DFT results

Task: estimate the LDA result for CGe5 (P3m1).
Answer: D(E) averaged from about 0.2 eV below to about 0.2 eV above E_F 0.091 states/eV per atom

Q: What does SCAN give for the (010) surface of CsI3 (Pnma) (10.2 Å film)?
A: The ionization potential (IP) is 5.81 eV.

Task: estimate the PBEsol+D3 result for a two-dimensional structure of BiSb3Te6 (Pm) (2 layers thick).
Answer: computed E_g 0.39 eV
As measured, bulk BiSb3Te6 (alloy, R-3m) has a band gap of 0.17 eV (FTIR absorption edge).

Task: estimate the HSE06@PBE result for the monoclinic aluminium niobate(100) surface (film thickness 5.8 Å).
Answer: computed E_g 5.79 eV

Task: estimate the PBE+D3(BJ) result for the Cl3K2Na(11-20) surface (P-3m1) (film thickness 8.6 Å).
Answer: ionization potential (IP) 5.98 eV

Q: What does GGA-PBEsol give for ordered KCl0.8Br0.2 (R-3m)?
A: The computed minimum direct band gap is 4.294 eV.

Q: What does SevenNet-l3i5 (machine-learned potential) give for a neutral Te-on-In antisite (5-fold site) in a sheet of In2Al2Se3Te3 (20-atom cell, from the pure elements)?
A: The E_f is 1.09 eV.

Task: estimate the LDA result for a Br dopant on a Se site (Br(Se)) in 2H-tungsten(IV) selenide (6.25% Br doping, +1% biaxial strain in the (0001) plane) (remark: doubtful).
Answer: net spin magnetic moment per cell 0.001 μB and highest spin moment of any atom 0.000 μB